DFT results

At the PBE+D3(BJ) level, SnSSe (P3m1, trigonal) shows a mean atomic volume of 24.1 Å³/atom.

At the GGA-PBEsol level, In2PSb (R3m) shows a mean atomic volume of 29.9 Å³/atom.

At the MACE-MPA-0 (machine-learned potential) level, TiCrH (Amm2) shows a mean atomic volume of 9.9 Å³/atom.

According to PET-MAD-S 1.6 (machine-learned potential), In5NAs4 (R3m, rhombohedral) has a mean atomic volume of 25.6 Å³/atom.

According to PET-MAD-S 1.6 (machine-learned potential), PbSnSSe (R3m, rhombohedral) has a mean atomic volume of 27.1 Å³/atom.

According to SevenNet-l3i5 (machine-learned potential), NiSi2 (P-3m1, trigonal) has a mean atomic volume of 13.1 Å³/atom. As measured, NiSi2 (Fm-3m) has a volume of 13.17 Å³/atom (diffraction).

According to MACE-MPA-0 (machine-learned potential), ThPd2H2 (P6/mmm, hexagonal) has a mean atomic volume of 13.6 Å³/atom.

At the GGA-PBEsol level, Ti7CrCN3 (C2, monoclinic) shows a mean atomic volume of 12.1 Å³/atom.

At the GGA-PBEsol level, HfTi3O8 (I-42m) shows a mean atomic volume of 10.0 Å³/atom.

At the MACE-MPA-0+D3(BJ) (machine-learned potential) level, BaSrZrTiO6 (Pmm2, orthorhombic) shows a mean atomic volume of 13.8 Å³/atom.

According to PET-OMat-S (machine-learned potential), SrMg (Cmmm, orthorhombic) has a mean atomic volume of 36.5 Å³/atom.

According to GGA-PBEsol, Al4AsSb3 (Cm, monoclinic) has a mean atomic volume of 27.6 Å³/atom.

At the SevenNet-l3i5 (machine-learned potential) level, Bi2P2Te3 (C2/m, monoclinic) shows a mean atomic volume of 28.7 Å³/atom.

According to r2SCAN+D3(BJ), PbZrBr6 (P312, trigonal) has a mean atomic volume of 35.1 Å³/atom.

According to PBE+D3(BJ), AlGaAs2 (Cm) has a mean atomic volume of 23.3 Å³/atom.

According to GGA-PBEsol, Zn3Hg3S4Se2 (P1, triclinic) has a mean atomic volume of 23.1 Å³/atom.

According to DFT-LDA, Bi2Te2Se (R-3m) has a mean atomic volume of 30.6 Å³/atom.

At the PET-OMat-S (machine-learned potential) level, Hf3NbTi4Si8 (Pmm2, orthorhombic) shows a mean atomic volume of 16.1 Å³/atom.

According to PET-OMat-S (machine-learned potential), FeCoNi2 (P4mm, tetragonal) has a mean atomic volume of 11.0 Å³/atom.

At the PET-OMAD-S (machine-learned potential) level, Sr2MgH6 (P-3m1) shows a mean atomic volume of 11.6 Å³/atom.

At the rigid-ion Morse (force field) level, TiSn2SiO8 (P3m1, trigonal) shows a mean atomic volume of 24.2 Å³/atom.

At the PET-OMat-S (machine-learned potential) level, NiSiAs (F-43m) shows a mean atomic volume of 15.3 Å³/atom.

According to PET-OMat-S (machine-learned potential), Ta2O5 (Pmmn, orthorhombic) has a mean atomic volume of 14.1 Å³/atom. In experiments on Ta2O5 (Pmmm), the volume is 12.73 Å³/atom (diffraction).

According to PET-MAD-S 1.6 (machine-learned potential), GaAlNAs (P3m1, trigonal) has a mean atomic volume of 16.5 Å³/atom.